Simulation summary

formula; symmetry; system; experiment; method; calculated direct band gap [eV]
rhombohedral S3SbTl3; No. 160; +0.75% uniaxial strain along [11-20]; -; HSE06@PBE; 1.772
tetragonal ordered InP0.5As0.5; No. 115; -; -; revPBE+D3(BJ); 0.288
orthorhombic NbReS8W2; No. 25; -; -; GW (G0W0@PBE); 1.760
cubic KO3Ta; -; -; smallest direct gap = 4.35 eV (single crystal, spectroscopic ellipsometry); GW (G0W0@PBE); 4.132
HfTi3O8; C2/m; +2% biaxial strain in the (100) plane; -; PBEsol; 1.952
rhombohedral AgO3Ta; No. 167; +4.5% uniaxial strain along [1-100]; -; PBEsol; 1.740
SrAl2HfO6; P4/mmm; on the lattice of BaAl2HfO6; -; HSE06@PBE; 4.551
hexagonal GaInLu2O6; No. 187; -; -; HSE06@PBE; 3.981
rhombohedral Al2BiLaO6; No. 155; -; -; HSE06@PBE; 3.946
trigonal LaO3Sc; No. 156; -; LaO3Sc (Pnma): band gap = 6.0 eV (onset of optical conductivity); HSE06; 5.260
Bi4GeSnTe8; -; 2D sheet; -; HSEsol; 0.713
orthorhombic GeO4Zr; No. 65; -; -; HSE06@PBE; 3.229